Calculated properties

WMoS2Te2 in Cm, monoclinic (+1.5% biaxial (100) strain at constant perpendicular cell length) was studied in HSE06@PBE, where its calculated energy band gap equals 1.12 eV. Within DFT (PBE), Na3CoO3 in I-43m (-2.25% uniaxial strain along [001]) is found to have a crystallographic density D_x of 2.659 g/cm3, an average nearest-neighbor distance of 2.020 angstrom, a minimum distance from Co to its nearest neighbors of 1.781 angstrom, a longest center-to-vertex distance in the Co coordination polyhedron of 1.787 angstrom and an average strain perpendicular to the loading direction of 0.694 %. Within r2SCAN+D4, a sheet of HAlO2 is found to have a valence band maximum below the vacuum level of 6.06 eV. Within SevenNet-l3i5+D3(BJ) (machine-learned potential), CdZnSeTe in Pmm2, orthorhombic (-2.4% biaxial (100) strain at constant perpendicular cell length) is found to have an elastic strain energy of 12.75 meV per atom and a direction-averaged in-plane stress σ_ip (positive for tension) of -3.162 GPa. SnGe3Te4 in Cm, monoclinic was studied in SevenNet-l3i5 (machine-learned potential), where its ΔH_f equals -0.14 eV atom⁻¹. RuB2 in Pmmn, orthorhombic (+1% [001] uniaxial strain) was studied in DFT (r2SCAN), where its a-axis length equals 2.866 angstrom, its lattice parameter b equals 4.631 angstrom, its lattice parameter c equals 4.077 angstrom, its crystallographic density D_x equals 7.530 g/cm3, its average nearest-neighbor distance equals 1.932 angstrom and its minimum distance from Ru to its nearest neighbors equals 2.168 angstrom. Measurements on RuB2 (Pmmn) find a = 2.866 Å (powder XRD, on the paper's own axes). Measurements on unstrained RuB2 (Pmmn) find a density of 7.567 g/cm³ (X-ray). Ge3Si3N8 in R3 was studied in DFT (PBEsol), where its a-axis length equals 9.376 angstrom, its lattice parameter c equals 5.757 angstrom, its crystallographic density D_x equals 4.707 g/cm3 and its average nearest-neighbor distance equals 1.765 angstrom. MoC2 in P6_3/mmc, hexagonal (in the MoB2 lattice) was studied in DFT (r2SCAN), where its calculated energy band gap equals 0.00 eV. anatase-type SnO2 in I41/amd (-4.5% biaxial strain in the (100) plane) was studied in DFT (PBEsol), where its volume per atom equals 12.9 A^3/atom. When unstrained SnO2 (P42/mnm) is measured, the volume is 11.91 Å³/atom (diffraction). Within hybrid DFT (HSE06), LiBaP in P-62m, hexagonal (under biaxial strain of +0.8% in the (0001) plane) is found to have a calculated minimum direct energy gap of 1.385 eV. Zr2WVO8 in Cmmm, orthorhombic was studied in DFT (r2SCAN), where its DOS near E_F (about ±0.4 eV) equals 0.292 states/eV per atom, its spin polarisation of the electronic states near the Fermi level equals 71.23 % and its maximum spin magnetic moment on a single atom equals 1.942 Bohr magnetons. Within DFT (PBE), MgO is found to have a reciprocal of the direction-averaged inverse hole effective mass of 0.849 mₑ. Within B3PW91, B1 KI is found to have a calculated minimum direct energy gap of 5.326 eV. Experimentally, it has a band gap of 6.3 eV (rocksalt, 80 K, direct, Γ15(3/2)-Γ1 interband threshold, optical absorption). Within DFT (PBEsol), Y2NiAlO6 in R-3, rhombohedral (under biaxial strain of -2% in the (0001) plane) is found to have an a-axis length of 5.216 angstrom, a lattice parameter c of 12.67 angstrom, a crystallographic density D_x of 5.999 g/cm3, an average nearest-neighbor distance of 1.935 angstrom, a minimum distance from Y to its nearest neighbors of 2.200 angstrom and a longest center-to-vertex distance in the Y coordination polyhedron of 2.200 angstrom. BiFeO3 in P4mm, tetragonal was studied in DFT (PBEsol) (remark: not the ground state; doubtful), where its DOS near E_F (about ±0.2 eV) equals 0.303 states/eV per atom and its spin polarisation of the electronic states near the Fermi level equals -30.10 %. Within DFT (PBEsol), a 2D form of MoW3S8 is found to have an average electron effective mass of 0.39 mₑ.